Crystal, Symmetry, System, Theory, Remark, Result, lab value
Al₂BNP₂, "Cm, no. 8", -, PBEsol, -, volume 13.8 Å³ per atom, -
Pt₃V, "Pm-3m, no. 221", -, r2SCAN, -, calculated band gap 0.00 eV, -
Mn6Fe3Co2Ni, Cm, +1.5% biaxial strain in the (001) plane, r2SCAN, -, longest distance from Ni to its first shell of neighbours 2.492 Å; strain normal to the (001) plane -1.219 %, -
CsEuTe₂, "P6₃/mmc, no. 194", -, PBEsol, -, volume 39.9 Å³ per atom, -
AlInSe₂, "R-3m, no. 166", -, HSE06, -, density of states within about 0.2 eV of the Fermi level 0.042 states/eV per atom, -
Ta₁₂TiW₂Zr, "Fm-3, no. 202", "uniaxial ε_[110] = +3%, ε_⊥ = 0", r2SCAN, -, mean distance to the nearest neighbour 2.716 Å; shortest distance from W to its first shell of neighbours 2.938 Å; longest distance from W to its first shell of neighbours 3.029 Å, -
Ge₂HfO₈Si, "P-1, no. 2", "50% unlike-species pairs, P-1 ordering", MACE-MPA-0 (machine-learned potential), -, volume 9.9 Å³ per atom, -
BeMg₂Te₅Zn₂, "I-4m2, no. 119", -, PET-MAD-S 1.6 (machine-learned potential), without LO-TO splitting, top optical phonon 433 cm⁻¹, -
CuNi₃Rh₃, "Cm, no. 8", -, HSE06, -, density of states within about 0.2 eV of the Fermi level 0.491 states/eV per atom; spin polarisation near the Fermi level -31.31 %; largest spin moment on one atom 1.166 μB, -
BClBrI, P21/m, -1% biaxial strain in the (010) plane, rev-vdW-DF2, -, volume 31.4 Å³ per atom, -
titanium diselenide, "R-3m, no. 166", -, vdW-DF2, -, density of states within about 0.2 eV of the Fermi level 0.304 states/eV per atom, -
4H-gallium selenide, -, -, MVS, -, calculated band gap 2.04 eV, "GaSe (P63mc): band gap 3.0 eV (film, 2 layers, 77 K, scanning tunnelling spectroscopy)"
Ir₂Si₂U, "I4/mmm, no. 139", -, PBEsol, -, net moment 0.00 μB per atom, -
Sr2InBi5, I4/mmm, started as I4/mmm, PET-MAD-S 1.6 (machine-learned potential), -, energy of formation -0.50 eV per atom, -
β-Si3N4, P63/m, -1.6% uniaxial strain along [0001], r2SCAN+rVV10, -, volume 10.3 Å³ per atom, "unstrained Si3N4 (P63/m): volume 10.39 Å³/atom (150 K, diffraction)"
CsLiZnTe2, I-4m2, -, WC, -, volume 30.1 Å³ per atom, -